Calculated properties

CaLaAgTe3 [Cmcm, no. 63]; rMGGAC; calculated bandgap 1.4 eV
Mg2LaZn4 (100) surface [I4/mmm, no. 139], 3.5-Å-thick slab; r²SCAN; calculated bandgap 0.0 eV
Cu2CdGeTe4 [Fmm2]; HSE; calculated bandgap 0.6 eV
GaAl4N5 [I-4]; HSEsol; calculated bandgap 4.5 eV
CaGeO3 perovskite (001) surface [Pnma, no. 62], 10.5-Å-thick slab; HISS; calculated bandgap 4.1 eV
ordered Cd0.25Zn0.75S (11-20) surface [R3m, no. 160], 9.6-Å-thick slab; HISS; calculated bandgap 3.7 eV [experimental value: Cd0.25Zn0.75S (alloy, P63mc): band gap = 3.2 eV (film, optical absorption)]
SrSnS3 (11-20) surface [R-3, no. 148], 10.2-Å-thick slab; r2SCAN+rVV10; calculated bandgap 1.5 eV
RuCuO4 (010) surface [P2_1/c, no. 14], 8.7-Å-thick slab; HSE; calculated bandgap 0.0 eV
Y2C, (11-20) film, about 7 Å thick, with Sc for the outermost Y; MGGAC; calculated bandgap 0.0 eV
BaSi2, (010) film, about 8 Å thick, with Ca for the outermost Ba; HSE; calculated bandgap 0.0 eV
B19 TiPd (100) surface [Pmma, no. 51], 9.1-Å-thick slab; HSE12s; calculated bandgap 0.0 eV
LaRuIrP2 (100) surface [P4/nmm, no. 129], 8.4-Å-thick slab; vdW-DF-C09; calculated bandgap 0.0 eV